Calculated properties

r2SCAN gives Cu2HgSiS2TeSe in P1 (-3% biaxial strain in the (001) plane) a volume of 21.6 A^3/atom. In experiments on Ca3Al2O6 (Pm-3m), the volume is 13.43 Å³/atom (diffraction). r2SCAN gives tricalcium aluminate in I4/mmm a volume of 11.5 A^3/atom.